Formula	Space group	Case	Method	Remark	Result	experiment
MgAg2SnSe4	No. 121	+1.5% biaxial (110) strain at constant perpendicular cell length	HSE06 hybrid DFT	-	mean distance to the nearest neighbour 2.603 Å; shortest distance from Se to its first shell of neighbours 2.562 Å; longest distance from Se to its first shell of neighbours 2.696 Å	-
Mg2ZnO3	P-3m1	-	DFT (PBEsol)	-	bulk modulus 169 GPa	-
MgSc2SiSe6	No. 148	-	vdW-DF-cx	doubtful: it includes the strain energy of another functional's geometry	formation energy -1.2 eV/atom	-
Ti2Cu3	No. 63	shear strain of +1.5% between the [001] and [100] directions	DFT (PBEsol)	-	net magnetic moment 0.2 μB/atom	-
strontium chloride	No. 164	-	G0W0+BSE	-	refractive index at 589 nm with excitons 1.703	SrCl2 (Fm-3m): refractive index 1.65 (at 589 nm)
MgIn2SiSn2	No. 72	-	PET-OMat-S (machine-learned potential)	doubtful: it relaxed to a cell whose proportions differ from the given one's by over 8%	formation energy 0.1 eV/atom	-
C20H14N2	P-1	at 3 GPa	rVV10	-	hole mass (harmonic mean over directions) 2.467 m_e	-
copper selenophosphate	No. 31	uniaxial strain ∥ [100]: +2%	evGW0@r2SCAN	doubtful: the result may owe much to the strain of another method's geometry	calculated band gap 0.6 eV	unstrained Cu3PSe4 (Pmn21): band gap 1.4 eV (powder, 295 K, diffuse reflectance)